1. AlInP₂ (#156), (11-20) biaxial strain, ε = -1%: DFT-PBEsol low-frequency dielectric constant 11.7
2. zinc germanium nitride (#166): DFT-PBE (remark: doubtful) low-frequency dielectric constant 84.2
3. GaSBr (#59), uniaxial strain ∥ [010]: -3.6%, transverse dimensions constant: PBE+D3(BJ) (remark: doubtful) low-frequency dielectric constant 18.1
4. LiGaSiO4 (C2/m), at 8 GPa: DFT-PBEsol low-frequency dielectric constant 9.8
5. AlInO₃ (#161): DFT-PBEsol low-frequency dielectric constant 13.4
6. CdMgTe₂ (#122), +1% uniaxial strain parallel to [001]: DFT-PBEsol low-frequency dielectric constant 9.5
7. NaLuSSe (#109): DFT-PBE low-frequency dielectric constant 22.4
8. cubic perovskite strontium stannate: DFT-PBE (remark: doubtful) low-frequency dielectric constant 90.6 [measured: SrSnO3 (perovskite, Pnma): static permittivity = 18 (ceramic, 293 K, at 1 MHz)]
9. TiSiC₂ (#186), at the lattice parameters of HfSiC₂: DFT-PBE low-frequency dielectric constant 20.6
10. cubic boron nitride, (111) biaxial strain, ε = +3%: DFT-PBE low-frequency dielectric constant 7.3 [measured: unstrained BN (F-43m): static permittivity = 7.1 (300 K, infrared reflectivity)]
11. Al₂Sc₂YN₅ (#166): DFT-PBEsol low-frequency dielectric constant 37.1
12. half-Heusler TiNiGe (F-43m): DFT-PBEsol low-frequency dielectric constant 27.8
13. CdCaBr₄ (#10), -1.5% uniaxial strain parallel to [001]: PBE+D3(BJ) low-frequency dielectric constant 7.0
14. rutile-type ZrO2 (P42/mnm), +1% biaxial strain in the (001) plane: DFT-PBEsol low-frequency dielectric constant 37.3 [measured: unstrained ZrO2 (phase not stated): static permittivity = 25]
15. AlSc₃N₄ (#215): DFT-PBEsol low-frequency dielectric constant 12.0
16. SnGe₂Si₃N₈ (#12), uniaxial strain ∥ [100]: +3.6%, transverse dimensions constant: DFT-PBEsol (remark: doubtful) low-frequency dielectric constant 17.3